Computed values

Crystal  Space group  System  Functional  Remark  Result  expt.
LiO  P42/mnm  -2% biaxial strain in the (001) plane  HSE06  -  calculated E_g^dir 5.922 eV  unstrained LiO (P63/mmc): optical gap 3.0 eV (powder, 295 K, UV/Vis diffuse reflectance)
C1 Hf2 N3 Zr2  Pmmm  -  HSE06  -  density of states N(E) averaged over approximately E_F ± 0.2 eV 0.256 states/eV per atom  -
Cd1 Mg1 O4 Zn2  P-42m  -  PBEsol  -  electron effective mass 0.16 mₑ  -
Al3 Ga3 S3 Se2 Te1  P31m  ε_biax = +2% in the (0001) plane, all other strains zero  LDA  -  E(ε) − E(0) 6.846 meV per atom; average in-plane stress (tensile positive) 2.357 GPa  -
Al1 Ca1 Cl6 In1  P312  -  r2SCAN  -  cell volume per atom 29.3 Å3/atom  -
Au1 Mn1 N1 Ni2  P4/mmm  -  PBEsol+DMFT  -  maximum long-time d-shell magnetic moment in the paramagnetic phase 3.605 μ_B; max. d-shell μ_inst 3.758 μ_B  -
NiAg2Zn3  P4/mmm  -  PBEsol  -  cell volume per atom 13.9 Å3/atom  -
Al2 Mo1 Ti1  Imm2  -  vdW-DF-cx  -  density of states N(E) averaged over approximately E_F ± 0.2 eV 0.732 states/eV per atom; ⟨v_F⟩ 2.575 10⁵ m/s  -
As1 H1 Sr1 Zn1  P3m1  -  LDA  -  E_f -0.79 eV atom⁻¹  -
Cu1 Rh3 Sc2 Si4  C222  -  LDA  doubtful: it includes the strain energy of another functional's geometry  E_f -0.92 eV atom⁻¹  -
Hf2 Ru3 Zr1  P4/mmm  -  OFR2  -  calculated electronic band gap 0.00 eV  -
YO2  C2/m  -  PET-OMAD-S (machine-learned potential)  -  Tr(κ_L)/3 at room temperature 16.56 W/m·K; average κ_L at room temperature (isotopically pure) 16.57 W/m·K  -